{"compound": "ZrV5O3", "space_group": "No. 157", "system": "on the lattice of ZrAg5O3", "method": "r²SCAN", "near-Fermi-level density of states (DOS, window half-width ≈ 0.2 eV) [states/eV per atom]": 0.487, "spin polarization near EF [%]": 22.50, "maximum local spin moment [Bohr magnetons]": 2.029}
{"compound": "LiSmS2", "space_group": "No. 166", "method": "GGA-PBEsol", "near-Fermi-level density of states (DOS, window half-width ≈ 0.2 eV) [states/eV per atom]": 2.211, "Fermi-surface average of vF [10⁵ m/s]": 0.549, "spin polarization near EF [%]": 100, "maximum local spin moment [Bohr magnetons]": 5.215}
{"compound": "NaBaAgSnTe3S", "space_group": "No. 1", "method": "r²SCAN", "me* [m₀]": 0.52}
{"compound": "Hf3SiC", "space_group": "No. 63", "method": "MACE-MPA-0 (machine-learned potential)", "remark": "without LO-TO splitting", "highest phonon wavenumber at q = 0 (without LO–TO splitting) [1/cm]": 509}
{"compound": "BaMn2Sn2", "space_group": "No. 139", "method": "GGA-PBEsol", "volume [Å^3/atom]": 24}
{"compound": "MgTiCu2", "space_group": "No. 123", "method": "r²SCAN", "unscreened plasma frequency along c [eV]": 4.817, "⟨ρλ⟩ (orientational average) [10⁻¹⁶ Ω m²]": 11.99, "ρ0λ within the basal plane [10⁻¹⁶ Ω m²]": 11.94, "bulk resistivity × MFP, c direction [10⁻¹⁶ Ω m²]": 12.09}
{"compound": "NaLi2YSb2", "space_group": "No. 164", "method": "GGA-PBEsol", "remark": "without LO-TO splitting", "highest phonon wavenumber at q = 0 (without LO–TO splitting) [1/cm]": 375}
{"compound": "α-bismuth(III) telluride", "system": "at 3 GPa", "method": "HSE06+D3(BJ)", "calculated VBM–CBM gap [eV]": 0.6, "measured": "Bi2Te3 (R-3m) at ambient pressure: band gap = 0.15 eV (0 K)"}
{"compound": "HgSnBiSb", "space_group": "I212121", "method": "DFT-LDA", "near-Fermi-level density of states (DOS, window half-width ≈ 0.2 eV) [states/eV per atom]": 0.093}
{"compound": "ordered Sn0.4Si0.4Ge0.2", "space_group": "No. 160", "method": "rev-vdW-DF2", "E_f [eV/atom]": 0.1}
{"compound": "Rb2Zn2OSe2", "space_group": "No. 12", "system": "-1% uniaxial strain along [100]", "method": "r²SCAN", "lowest zone-centre optic mode frequency (negative when imaginary) [1/cm]": 69.33, "average ε∞": 4.360, "long-wavelength index of refraction (isotropic average)": 2.088}
{"compound": "Pd2Si3", "space_group": "No. 194", "system": "+2.4% uniaxial strain along [0001]", "method": "HSE", "near-Fermi-level density of states (DOS, window half-width ≈ 0.2 eV) [states/eV per atom]": 0.226}
{"compound": "CdZnSi2As4", "space_group": "No. 82", "system": "+2% biaxial strain in the (100) plane", "method": "PET-MAD-S 1.6 (machine-learned potential)", "remark": "without LO-TO splitting", "highest phonon wavenumber at q = 0 (without LO–TO splitting) [1/cm]": 375}
{"compound": "Sr3AsFBr2", "space_group": "No. 123", "method": "GGA-PBEsol", "me* [m₀]": 0.38}
{"compound": "KNa4CuO2Se", "space_group": "No. 123", "system": "-3% uniaxial strain along [001]", "method": "r2SCAN+rVV10", "calculated Eg^dir [eV]": 2.081}
{"compound": "Zr5Ga", "space_group": "No. 65", "method": "r²SCAN", "volume [Å^3/atom]": 22}
{"compound": "Ga2Al2As2PSb", "space_group": "No. 3", "method": "HSE", "volumetric mass density [g/cc]": 4.336, "avg. NN distance rNN [angstrom]": 2.451, "unit-cell edge length a [angstrom]": 5.746, "b lattice parameter [angstrom]": 5.747, "cell parameter along the c axis [angstrom]": 5.752, "lattice angle β of the conventional cell [°]": 90.03}
{"compound": "alpha-nitrogen (N)", "system": "at 1 GPa", "method": "DFT-LDA", "remark": "without LO-TO splitting", "highest phonon wavenumber at q = 0 (without LO–TO splitting) [1/cm]": 2404, "measured": "N2 (Pa-3) at ambient pressure: highest zone-centre phonon = 2328 cm⁻¹ (Raman)"}
{"compound": "K2Ga2S3Te", "space_group": "No. 156", "system": "at 1 GPa", "method": "HSE06+D3(BJ)", "calculated VBM–CBM gap [eV]": 0.0}
{"compound": "Sr2Au", "space_group": "No. 58", "system": "+2.4% biaxial strain in the (010) plane, other dimensions held", "method": "r²SCAN", "lowest zone-centre optic mode frequency (negative when imaginary) [1/cm]": 23.40}
{"compound": "ordered Nb3Te0.5Se0.5", "space_group": "No. 200", "method": "GGA-PBEsol", "B0 [GPa]": 182}
{"compound": "Cs2AuAs", "space_group": "No. 63", "system": "+0.75% biaxial strain in the (001) plane", "method": "r²SCAN", "volume [Å^3/atom]": 37}
{"compound": "MoNiSi2", "space_group": "P4/nmm", "system": "on the lattice of TiNiSi2", "method": "DFT-LDA", "near-Fermi-level density of states (DOS, window half-width ≈ 0.2 eV) [states/eV per atom]": 0.304}
{"compound": "Mg3Be3Se4Te2", "space_group": "No. 156", "method": "PET-MAD-S 1.6 (machine-learned potential)", "elastic constant C44 [GPa]": 19.97, "isotropic Poisson ratio (VRH)": 0.289, "longitudinal wave velocity of the polycrystalline aggregate [km s⁻¹]": 4.571, "shear sound speed (polycrystalline) [km s⁻¹]": 2.490, "Debye temperature (elastic) [K]": 288.0}